Crystal	Symmetry	measured	Functional	Formation enthalpy [eV/atom]
brucite Mg(OH)2	P-3m1	formation enthalpy = -1.916 eV per atom (at 298 K)	GGA-PBEsol	-1.80